Simulation summary

| Compound | Symmetry | System | Functional | Remark | Result | lab value |
|---|---|---|---|---|---|---|
| Pb5SnZnSe7 | R3m | - | r2SCAN | - | volume 28 Å³/atom | - |
| PbNiK2O4 | P2/m, #10 | (010)-layered antiferromagnetic order | PBEsol | - | net moment 0.0 μB/atom | - |
| Mg4PdHg2 | R-3m | - | WC | doubtful: it includes the strain energy of another functional's geometry | energy of formation -0.4 eV/atom | - |
| AlB2-type MnB2 | - | strained +3.38% in shear between [1-100] and [0001] | OFR2 | - | net moment 0.0 μB/atom | unstrained MnB2 (AlB2 type, P6/mmm): saturation moment per atom 0.0833 μB (bulk magnetic measurements) |
| SrAuAs | P63/mmc | - | r2SCAN | - | bulk modulus 64 GPa | - |
| NbHfCS | P3m1, #156 | - | rev-vdW-DF2 | - | density of states within about 0.4 eV of the Fermi level 0.345 states/eV per atom | - |
| Pt2HfS6 | C2/m, #12 | - | r²SCAN+D3(BJ) | - | volume 21 Å³/atom | - |
| MnPt3Ni4 | P4/mmm | -1% biaxial strain in the (001) plane | r2SCAN | not the ground state | net moment 1.0 μB/atom | - |
| SnPbO3 | C2/m, #12 | biaxially strained by -0.75% in the (001) plane | revPBE0 | - | calculated smallest direct gap 3.839 eV | unstrained SnPbO3 (Fd-3m): band gap 2.8 eV (powder, UV-vis diffuse reflectance) |
| Rb3ScF6 | Fm-3m | - | HSE06 | - | volume 20 Å³/atom | - |
| NiCo2Fe5 | I4/mmm, #139 | biaxially strained by -2% in the (001) plane | BEEF-vdW | - | calculated band gap 0.0 eV | - |
| BaCaMn4P4 | Pm | - | PET-OMat-S (machine-learned potential) | - | bulk modulus 57 GPa | - |